Within PET-OMat-S (machine-learned potential), CsLi2AuS2 [C2/m] is found to have a mean atomic volume of 33 A^3/atom.
alpha-quartz silicon(IV) oxide was studied in PBE+D3 (remark: doubtful: it includes the strain energy of another functional's geometry), where its ΔHf equals -2.7 eV per atom. When it is measured, the formation enthalpy is -910.94 kJ/mol (alpha, 298 K).
the Mg5ZnO6(010) surface [Cmmm] (slab thickness = 19.0 Å) was studied in DFT (LDA), where its electron affinity (EA) equals 2.2 eV.
Within r2SCAN+D3(BJ), a sheet of BiSbSe2Te [R3m] (1 layer) is found to have an energy of cleavage of 0.3 J m-2.
Within MACE-MPA-0+D3(BJ) (machine-learned potential), a sheet of ZrSn2SeS5 is found to have a ΔHf of -0.8 eV per atom.
The (001) surface of anatase HfO2 [I41/amd] (5.3 Å film) was studied in PW91 (remark: doubtful: it includes the strain energy of another functional's geometry), where its surface energy per unit area equals 1.3 J m-2.
A neutral silicon monovacancy (next to 4 Ge) in GeSi2C2Sn [P3m1] (36-site supercell, all Δμ = 0 relative to the elemental phases) was studied in DFT-r2SCAN, where its ΔEf equals -0.6 eV.
A bismuth substitutional on tellurium (site 1 of 6) in W2SeTe3 [Pm] (1-in-12 replacement) was studied in PBE+D3(BJ), where its near-Fermi-level density of states (DOS, window half-width ≈ 0.4 eV) equals 0.330 states/eV per atom.
NbWSe2Te2 [P3m1] was studied in optB88-vdW, where its near-Fermi-level density of states (DOS, window half-width ≈ 0.4 eV) equals 0.456 states/eV per atom.
A sheet of 1T-PtSe2 [P-3m1] (2 layers) was studied in DFT-PBE, where its calculated energy band gap equals 0.2 eV. As measured, PtSe2 (1T monolayer, P-3m1) has a band gap of 1.79 eV (monolayer, film, scanning tunneling spectroscopy).
Within DFT-r2SCAN, Nb2Ti2CN3 [Cmmm] is found to have a near-Fermi-level density of states (DOS, window half-width ≈ 0.4 eV) of 0.370 states/eV per atom.
the rutile germanium(IV) oxide(001) surface [P4_2/mnm] (slab thickness = 8.7 Å) was studied in DFT-r2SCAN, where its surface energy per unit area equals 2.2 J m-2.